DFT results

Calculations on hexagonal MgSnSe2 [P6_3mc, #186] (uniaxially strained by +0.8% along [1-100]) with HSE06 hybrid DFT yield a calculated energy gap of 1.47 eV.
With HSE06 hybrid DFT, we obtain for rhombohedral SrBa2H3O3Br3 [R3, #146] (uniaxially strained by -1% along [11-20]) a calculated energy gap of 5.53 eV.
Calculations on monoclinic As2SSe2 [C2/m, #12] with SCAN0 yield a calculated energy gap of 1.52 eV. Experimentally, As2SSe2 (amorphous) has an optical gap of 1.62 eV (298 K, photon energy where absorption coefficient is about 8 cm-1, optical transmission).
Calculations on orthorhombic AlSc3O [Cmmm, #65] with r²SCAN+D3(BJ)-ATM yield a calculated energy gap of 0.00 eV.
Calculations on orthorhombic GaScY2N4 [Pmmm, #47] (lattice fixed to that of Y2ScInN4) with HSE06 hybrid DFT yield a calculated energy gap of 1.40 eV.
With r²SCAN+D3(BJ), we obtain for Mg2GaPN4 [Pmn21] (+0.8% biaxial strain in the (001) plane) a calculated energy gap of 3.11 eV.
With HISS+SOC, we obtain for tetragonal In2ZnLaMg [I-4m2, #119] a calculated energy gap of 0.00 eV.
Calculations on triclinic HgMg5S2Se2Te2 [P1, #1] with r²SCANh yield a calculated energy gap of 2.35 eV.
With r²SCANh, we obtain for orthorhombic CdP2 a calculated energy gap of 2.14 eV. In the lab, CdP2 (P43212) shows a band gap of 2.02 eV (single crystal, 293 K).
Calculations on tetragonal Be2SSe [P-4m2, #115] (uniaxially strained by +1.6% along [110]) with HSE06 hybrid DFT yield a calculated energy gap of 3.43 eV.
Calculations on NaCdIrH6 [F-43m] (at 5 GPa) with DFT (PBEsol) yield a calculated energy gap of 3.11 eV.
Calculations on orthorhombic Sb2O3 [Fdd2, #43] with HSE06 hybrid DFT yield a calculated energy gap of 4.00 eV. When Sb2O3 (senarmontite, Fd-3m) is measured, the band gap is 4.2 eV.
Calculations on trigonal Zn2Ni2Ge [P-3m1, #164] with HSE06 hybrid DFT yield a calculated energy gap of 0.00 eV.
Calculations on monoclinic PdBaO3 [C2/m, #12] with HSE06 hybrid DFT yield a calculated energy gap of 3.21 eV.
Calculations on cubic Ni5Nb [F-43m, #216] (under 2 GPa) with DFT (PBEsol) yield a calculated energy gap of 0.00 eV.
With r²SCAN+rVV10, we obtain for orthorhombic Ta2MgSe6 [Imm2, #44] a calculated energy gap of 0.00 eV.
Calculations on trigonal AlBNP [P3m1, #156] (uniaxially strained by -3% along [1-100]) with DD-PBE0 yield a calculated energy gap of 1.73 eV.
Calculations on tetragonal RbFr2H3 [I4/mmm, #139] ((100)-plane biaxial strain: -3%, cell clamped out of plane) with PBEsol+SOC yield a calculated energy gap of 1.82 eV.
Calculations on monoclinic PbSn5As6 [Cm, #8] with rVV10 yield a calculated energy gap of 0.00 eV.
With HSE06 hybrid DFT, we obtain for orthorhombic Eu4SSe2Te [Cmmm, #65] (remark: doubtful) a calculated energy gap of 0.91 eV.
Calculations on Mg2STe [P3m1] with WC yield a calculated energy gap of 1.46 eV.
With HSE06+D3(BJ), we obtain for orthorhombic AgHSe [Aem2, #39] ((100)-plane biaxial strain: +1%) (remark: doubtful: it relaxed to a cell whose proportions differ from the given one's by over 8%) a calculated energy gap of 1.91 eV.
Calculations on ZnPdPtSi2 [C2] with DFT (PBEsol) yield a calculated energy gap of 0.00 eV.
With HSE06 hybrid DFT, we obtain for tetragonal Co4GeSi [P4/mmm, #123] a calculated energy gap of 0.00 eV.
Calculations on rhombohedral BiNa2LiCl6 [R3, #146] with DFT (PBEsol) yield a calculated energy gap of 3.98 eV.
Calculations on orthorhombic CuIrWNb [Pmm2, #25] with DFT (PBEsol) yield a calculated energy gap of 0.00 eV.
With OFR2, we obtain for monoclinic TiZrHfS6 [Cm, #8] a calculated energy gap of 0.60 eV.
Calculations on tetragonal Cs2Ca2AsBi [P4mm, #99] with DD-r²SCANH yield a calculated energy gap of 2.22 eV.
Calculations on monoclinic Ga5NPAs3 [Cm, #8] with GW (G0W0@HSE06) yield a calculated energy gap of 1.01 eV.
Calculations on trigonal Al2AsSb [P3m1, #156] (under 1.5 GPa) with HSE06 hybrid DFT yield a calculated energy gap of 1.04 eV.
With revPBE0, we obtain for rhombohedral Au3Na2KSbP [R3m, #160] a calculated energy gap of 1.62 eV.
With r²SCAN+rVV10, we obtain for BaZnOSe [P3m1] (on the lattice of BaZnOTe) a calculated energy gap of 1.97 eV.